Calculated properties

At the PBE+D3(BJ) level, vanadium substituting for W in rhombohedral WS2 (14.3% V doping) shows a unit cell dimension a of 3.162 angstrom, a lattice constant c of 17.74 angstrom, a mean dopant-site bond length (CN = 6) of 2.352 angstrom and a lattice volume change on a per-atom basis of -1.743 %. At the r2SCAN level, a Zr_Ti center in Si4 Ta1 Ti1 (F222) (sublattice concentration 1/6) shows a substitution energy of 0.21 eV. According to r2SCAN+D3(BJ)-ATM+SOC, S2 Se2 Sn1 Ta1 (Pm) has a mean density of states in a window of roughly ±0.2 eV centred on EF of 0.399 states/eV per atom. According to rVV10, a freestanding sheet of Mo1 S6 W2 (Cm) (2-layer-thick film) has a mean nearest-neighbour distance of 2.436 angstrom, a thickness d from the bottommost to the topmost atom of 9.390 angstrom and a mean layer spacing of 6.225 angstrom. At the SCAN level, a Ni_Cu^0 center (next to 12 Cu) in Cu7 Ni1 (Fm-3m) (32-atom supercell) shows a mean density of states in a window of roughly ±0.4 eV centred on EF of 0.376 states/eV per atom. At the PBE level, S substituting for P in AlP (Imm2) (under +0.8% of biaxial strain in the (110) plane, 1 in 16) shows a unit cell dimension a of 3.857 angstrom, a unit cell dimension b of 3.924 angstrom, a lattice constant c of 5.550 angstrom, a mean dopant-site bond length (CN = 4) of 2.470 angstrom and a lattice volume change on a per-atom basis of -0.469 %. At the PBE+D3(BJ) level, a V_Zn^0 center (next to 4 Te) in ordered Hg0.6Zn0.4Se0.2Te0.8 (Cm) (30-site supercell, all Δμ = 0 relative to the elemental phases) (remark: doubtful: it includes the strain energy of another functional's geometry) shows an E_f of 1.61 eV. At the r2SCAN+rVV10 level, the (100) surface of Si5C (I-4m2) (7.1 Å film, hydrogen-capped) shows an ionization potential of 4.20 eV. According to HSE06, the (11-20) facet of Bi2 O6 Sr1 (P-31m) (d_slab = 8.4 Å) has an electron affinity of 5.81 eV. According to r2SCAN, ordered Hf0.25Zr0.25Ti0.5O2 (C222) has a calculated bandgap of 2.59 eV. According to PBE, the (100) facet of Au1 Cu1 Sn8 (C222) (d_slab = 10.0 Å) has a workfunction of 4.22 eV. According to r2SCAN, rock-salt SrSe (Fm-3m) has a unit cell dimension a of 6.277 angstrom, a density of 4.473 g/cc, a mean nearest-neighbour distance of 3.139 angstrom and a minimum distance between any two atoms of 3.139 angstrom. Experimentally, SrSe (Fm-3m) has a = 6.23 Å (cF8) and a density of 4.54 g/cm³. At the BLYP level, the (010) surface of PdNiGe2 (Pmc21) (6.0 Å film) shows a workfunction of 4.00 eV. According to PBE, a neutral P vacancy (site 1 of 2) in Ga5P2AsSb2 (Cm) (30-atom cell) has a calculated gap between the highest occupied and lowest unoccupied levels of 0.000 eV. At the r2SCAN level, the (100) facet of Au1 Se2 Tl1 (I-4m2) (d_slab = 3.7 Å) (remark: doubtful: the cells may differ in a second way, such as a distortion that only some of them made, so their differences needn't come from the stated change) shows a surface energy of 0.22 J/m^2. At the PBEsol level, ordered In0.5Ga0.5AlO3 (R3) shows an εs of 13.0. At the PBE level, the (110) surface of chalcopyrite MgSiN2 (I-42d) (8.2 Å film) shows a surface energy of 2.02 J/m^2. At the LDA level, a P_S center in ordered MoS0.5Se1.5 (P-6m2) (sublattice concentration 1/6) (remark: doubtful: it includes the strain energy of another functional's geometry) shows a substitution energy of 1.62 eV. According to LDA, the (010) surface of InGaAlP3 (Cm) (3.9 Å film) (remark: doubtful: it includes the strain energy of another functional's geometry) has a surface energy of 0.77 J/m^2. At the PET-MAD-S 1.6 (machine-learned potential) level, beta-GaN shows an isotropic aggregate VP of 7.418 km/s, a polycrystalline transverse sound velocity of 4.246 km/s and a Debye temperature from elastic wave velocities of 624.6 K. As measured, GaN (P63mc) has a transverse speed of sound of 4.44 km/s (from the single-crystal elastic constants). As measured, GaN (wurtzite, P63mc) has a longitudinal speed of sound of 8 km/s and a Debye temperature of 600 K. At the LDA level, the (001) surface of rock-salt InN (Fm-3m) (9.3 Å film) (remark: doubtful) shows a workfunction of 4.65 eV. At the PBEsol level, Co5 Pt1 (P2/m) shows a unit cell dimension a of 4.347 angstrom, a unit cell dimension b of 2.555 angstrom, a lattice constant c of 6.127 angstrom, a density of 11.95 g/cc, a mean nearest-neighbour distance of 2.455 angstrom and a lattice parameter β (conventional cell) of 90.64 °. According to PBEsol, Al6P3As2Sb (C2) has an atomic volume of 22.6 Å^3/atom. According to r2SCAN, ScSiGeNbTe8 (Cm) (remark: doubtful: it includes the strain energy of another functional's geometry) has a mixing enthalpy with respect to Cm ScGe2NbTe8 and Cm ScSi2NbTe8 of 9.582 meV atom⁻¹.